{"formula": "(0001)-oriented Nb3S4 surface", "sg": "No. 176", "case": "5.0 Å film", "xc": "DFT-PBEsol", "surface energy [J/m²]": 1.2}
{"formula": "Na7LiSe4", "sg": "No. 215", "xc": "PBE+D3", "remark": "doubtful: it includes the strain energy of another functional's geometry", "energy of mixing from Li2Se and Na2Se in the Fm-3m structure [meV/atom]": 21.84}
{"formula": "NiAu", "sg": "No. 166", "xc": "DFT-PBEsol", "net moment [μB per atom]": 0.2}
{"formula": "epsilon-indium monoselenide", "case": "atomically thin sheet, 2 layers", "xc": "PBE+D3", "electron affinity [eV]": 4.6, "experiment": "InSe (layered, R3m): electron affinity 4.45 eV (few layers)"}
{"formula": "Ge2SSe", "sg": "Pmc21", "case": "sheet, 1 layer", "xc": "HSE06@PBE", "computed band gap [eV]": 1.8, "experiment": "bulk Ge2SSe (alloy, Pnma): band gap 1.28 eV (optical absorption)"}
{"formula": "trisodium vanadate (Na3VO4)", "sg": "No. 121", "case": "(100) slab, 7.5 Å film", "xc": "DFT-PBE", "electron affinity [eV]": 3.5}
{"formula": "(010)-oriented HfSnO4 surface", "sg": "No. 11", "case": "7.0 Å film", "xc": "PBE0@PBE", "ionization potential [eV]": 8.8}
{"formula": "TaNbC", "sg": "No. 156", "xc": "DFT-r2SCAN", "elastic constant C33 [GPa]": 490.7, "elastic constant C44 [GPa]": 114.8}
{"formula": "Fe4Co", "sg": "I4/mmm", "case": "(001) surface, 14.1 Å film", "xc": "EAM (force field)", "surface energy [J/m²]": 1.7}
{"formula": "(110)-oriented MgZnO2 surface", "sg": "No. 123", "case": "8.5 Å film", "xc": "PBEsol+D3(BJ)", "computed band gap [eV]": 1.5, "experiment": "Mg0.5Zn0.5O (alloy): band gap 4.5 eV (film)"}
{"formula": "(110)-oriented HfCd surface", "sg": "No. 129", "case": "8.6 Å film", "xc": "DFT-PBEsol", "work function [eV]": 3.8}
{"formula": "(11-20)-oriented WMoN2 surface", "sg": "No. 156", "case": "7.0 Å film", "xc": "DFT-PBE", "density of states within about 0.2 eV of the Fermi level [states/eV per atom]": 0.557}